DFT results

trigonal Ni₂In₃ (P3̄m1), (0001) surface plane, 10.6 Å thick film / PET-OMat-S (machine-learned potential) / surface energy σ: 0.94 J/m2
tetragonal MgFe₂O₃ (I4/mmm), (001) surface plane, 6.4 Å thick film / DFT (LDA) / total magnetic moment per atom: 1.33 Bohr magnetons per atom
HfZr2TiN4 (Pmm2), neutral N vacancy (site 1 of 4), 32-atom cell, from the pure elements / DFT (r2SCAN) / E_form: 3.61 eV
cubic GdZn (Pm3̄m), (110) surface plane, 7.7 Å thick film / DFT-PBE (remark: doubtful) / mean density of states in a window of roughly ±0.2 eV centred on EF: 1.233 states/eV per atom / degree of spin polarisation around EF: -12.50 %
D023 ZrAl3 (I4/mmm), (100) surface, 8.0 Å film / DFT-PBEsol / mean density of states in a window of roughly ±0.2 eV centred on EF: 0.507 states/eV per atom
orthorhombic W₃MoSi₈ (Immm) / PET-MAD-S 1.6 (machine-learned potential) (remark: without LO-TO splitting) / highest optical phonon frequency at Γ: 446 cm⁻¹
rhombohedral Li₂MgMn₃O₈ (R3̄m) / DFT (r2SCAN) / total magnetic moment per atom: 0.64 Bohr magnetons per atom; vs measured: Li2MgMn3O8 (P4332): net moment = 0.643 μB/atom (roughly, at 1.8 K, by magnetisation measurements, on a polycrystal)
monoclinic TiSnSe₄ (P2/m), free-standing 2D crystal, 1L / DFT (LDA) (remark: doubtful: it includes the strain energy of another functional's geometry) / formation energy: -0.62 eV atom⁻¹